Computed values

LiBaN in P4$_2$/mmc, No. 131 by PBEsol (remark: without LO-TO splitting) => highest-frequency Γ mode without LO–TO splitting 527 cm^-1
LiO in C2/m, No. 12 by PBEsol (remark: without LO-TO splitting) => highest-frequency Γ mode without LO–TO splitting 874 cm^-1; vs experiment: LiO (P63/mmc): highest zone-centre phonon = 790 cm⁻¹ (powder, Raman)
Mo$_6$IrAl in Pm-3, No. 200 by vdW-DF-cx => average volume per atom 15 A^3/atom
B$_5$N$_3$P$_2$ in Cm, No. 8 by r²SCAN => avg. distance from P to its 4 NNs 1.930 Å
AgAs2F12 in P-1 by LDA => mean density of states in a window of roughly ±0.4 eV centred on E$_F$ 0.224 states/eV per atom
YZrF$_6$ in Fm-3m, No. 225, +1.5% uniaxial strain along [110], other dimensions held by r²SCAN+rVV10 => mean density of states in a window of roughly ±0.2 eV centred on E$_F$ 0.997 states/eV per atom, strain energy 1.674 meV atom⁻¹, stress along the uniaxial loading direction (positive for tension) 1.661 GPa
LaCuSn in P6$_3$mc, No. 186 by PBEsol => wavenumber of the lowest-lying optical phonon at the Brillouin zone centre (negative if imaginary) 73.97 cm^-1
SnSi$_4$Ge$_2$C in Cm, No. 8 by r²SCAN => calculated bandgap energy 0.0 eV
ReIr5 in Cmmm by MACE-MPA-0 (machine-learned potential) => maximum phonon frequency at Γ (simulation cell) 179.0 cm^-1
1T-HfSe$_2$ in P-3m1, No. 164 by PET-MAD-S 1.6+D3(BJ) (machine-learned potential) => orientation-averaged phonon thermal conductivity at room temperature 5.882 W/(m·K), lattice thermal conductivity κ$_⊥$ (normal to c) at room temperature 8.001 W/(m·K), c-axis component of the lattice thermal conductivity tensor at room temperature 1.642 W/(m·K), average lattice thermal conductivity of the isotopically pure crystal at room temperature 5.934 W/(m·K)
ZnPt2In in Pmm2 by LDA => average volume per atom 15 A^3/atom
CClF$_3$ in Cmc2$_1$, No. 36 by BLYP+D3(BJ) => average volume per atom 15 A^3/atom
TiRuNiZn in Pmmm, No. 47, on the lattice of ScRuNiZn by vdW-DF => magnetic moment 0.0 μ_B/atom
Mg$_4$Pd$_3$AuAl$_2$ in C2, No. 5 by r²SCAN => ρ 6.263 g/cm3, avg. NN distance r$_{NN}$ 2.594 Å, a-axis length 8.880 Å, unit-cell edge length b 5.515 Å, c lattice constant 8.167 Å, conventional unit cell angle β 117.8 degrees
Na$_2$PdH$_4$ in I4/mmm, No. 139 by HSE06 => a-axis length 5.316 Å, c lattice constant 6.539 Å, ρ 2.811 g/cm3, avg. NN distance r$_{NN}$ 1.887 Å
Nb$_2$CSe$_2$ in R-3m, No. 166 by r²SCAN+D3(BJ)+SOC => average volume per atom 17 A^3/atom
wurtzite-derived Mg2SbN3 in Cmc21 by r²SCAN (remark: without LO-TO splitting) => highest-frequency Γ mode without LO–TO splitting 741 cm^-1
HfZrO$_4$ in P-4m2, No. 115, +4.5% shear strain between [001] and [110] by SCAN0 => calculated bandgap energy 7.1 eV
half-Heusler TaRhSn, +3% biaxial strain in the (001) plane by N12 => strain energy 27.15 meV atom⁻¹, mean biaxial stress (tension positive) 7.562 GPa
InTaO$_4$ in C2/m, No. 12, +1.5% uniaxial strain along [010], other dimensions held by r²SCAN (remark: without LO-TO splitting) => highest-frequency Γ mode without LO–TO splitting 903 cm^-1; vs experiment: unstrained InTaO4 (P2/c): highest zone-centre phonon = 829 cm⁻¹ (powder, Raman scattering)
BaSrAgGe in R3m, No. 160 by r²SCAN (remark: doubtful) => bulk resistivity at room temperature 87 μΩ·cm
AgCNS in Pnnm, No. 58 by HSE06 => a-axis length 7.162 Å, unit-cell edge length b 11.41 Å, c lattice constant 4.253 Å, ρ 3.171 g/cm3, avg. NN distance r$_{NN}$ 1.544 Å; vs experiment: a = 7.043, b = 11.219, c = 4.083 Å (diffraction, on the paper's own axes); AgCNS (C2/c): density = 4 g/cm³
Al4NP3 in P3m1 by HSE06 (remark: doubtful: it includes the strain energy of another functional's geometry) => heat of formation -0.7 eV/atom
Ga2InNSbAs in Cm by vdW-DF3-opt2 (remark: doubtful: it includes the strain energy of another functional's geometry) => ΔE$_{mix}$ vs. Imm2 Ga$_2$InNSb$_2$ and Imm2 Ga$_2$InNAs$_2$ 14.29 meV atom⁻¹